First-principles data

Formula; Space group; System; measured; Method; Remark; Result
BeHgZn3Te5; Imm2; (100) surface, 6.4 Å film; -; HSE06; -; calculated electronic band gap 1.80 eV
Ba11Sr3; C2/m; Ca substituting for Sr (12-fold site), 1 in 6; -; BEEF-vdW; -; density of states N(E) averaged over approximately EF ± 0.4 eV 1.814 states/eV per atom
Na2PdH4; I4/mmm; (100) surface, 13.1 Å film; -; HISS; -; ionisation energy 7.04 eV
CaAlSiH; P3m1, No. 156; -; a = 4.133, c = 4.761 Å (powder); HSE06; -; "unit cell dimension a 4.126 Å; cell parameter along the c axis 4.726 Å; D_calc 2.292 g/cm3; ⟨dNN⟩ 2.085 Å; shortest interatomic distance d_min 1.741 Å"
Sr2Cu; C2/m; neutral Cu vacancy, 36-atom cell; -; HSE06; -; density of states N(E) averaged over approximately EF ± 0.4 eV 0.701 states/eV per atom
TiWP2; P-3m1, No. 164; -; -; r2SCAN+SOC; -; density of states N(E) averaged over approximately EF ± 0.4 eV 0.428 states/eV per atom
KAg3Te2; C2/m, No. 12; (110) facet, 8.6 Å film; -; HSE06; -; ionisation energy 4.46 eV
YGa3Al2N6; P2; -; -; HSE06; -; calculated electronic band gap 3.33 eV
In5N2PAs2; Imm2, No. 44; -; -; r2SCAN; -; enthalpy of formation -0.13 eV atom⁻¹
Hf6CoPd2; Amm2, No. 38; (010) facet, 6.9 Å film; -; HSEsol; doubtful: it includes the strain energy of another functional's geometry; E_surf 1.71 J m-2
MgYCu; P-62m, No. 189; lutetium on the yttrium site (LuY), 11.1% Lu; -; HSE06; -; density of states N(E) averaged over approximately EF ± 0.4 eV 0.705 states/eV per atom
CePd2Si2; I4/mmm; (100) surface, 4.1 Å film; -; r2SCAN; -; "density of states N(E) averaged over approximately EF ± 0.2 eV 0.913 states/eV per atom; DOS spin polarization near EF 14.74 %; largest single-site spin moment (m_max) 0.943 μB"
ordered AlP0.25As0.75; P3m1, No. 156; -; -; r2SCAN+rVV10; -; V/N 22.1 Å3/atom
GaAl6Sb7; R3m, No. 160; -; -; optB88-vdW; -; "calculated max. energy gap near EF 0.634 eV; calculated electronic gap between occupied and empty levels 0.634 eV"
La2Cu2O5; Pbam, No. 55; lead on the copper site (PbCu), 1 in 8; -; r2SCAN; -; density of states N(E) averaged over approximately EF ± 0.4 eV 0.215 states/eV per atom
Hf4SSe4Te3; P1; neutral Hf vacancy (next to 2 S and 4 Se), 24-atom cell; -; r2SCAN+D3(BJ)-ATM+SOC; doubtful: the cell, or its vacuum, may be too small for this result; density of states N(E) averaged over approximately EF ± 0.4 eV 0.335 states/eV per atom
AgH3NBr; P21/m; (010) surface, 11.8 Å film; -; r2SCAN; -; calculated electronic band gap 2.79 eV
Lu2Si2O7; P21/c, No. 14; (010) facet, 5.3 Å film; -; vdW-DF2; -; ionisation energy 6.79 eV
KCuS; Pnma, No. 62; lead on the copper site (PbCu), 1 in 8; -; LDA; doubtful; "total spin magnetic moment of the cell 0.333 μB; largest single-site spin moment (m_max) 0.147 μB"
Rb2TeBr4I2; I4/m, No. 87; (101) facet, 19.1 Å film; -; r2SCAN; -; calculated minimum direct band gap 2.048 eV
Te4O4Se3S; Cm; -; -; r2SCAN+D3(BJ); -; V/N 20.1 Å3/atom
A15 Ti3Pd; -; copper on the palladium site (CuPd), 1 in 8; -; r2SCAN; -; density of states N(E) averaged over approximately EF ± 0.4 eV 1.226 states/eV per atom
stannite Cu2ZnSnS4; -; selenium on the tin site (SeSn), 1 in 4; -; HSE06; doubtful: it includes the strain energy of another functional's geometry; ΔE_sub 3.49 eV
Hf3Ta2Ga3; P63/mcm; Ge substituting for Ga, 1 in 12; -; r2SCAN; -; density of states N(E) averaged over approximately EF ± 0.4 eV 0.444 states/eV per atom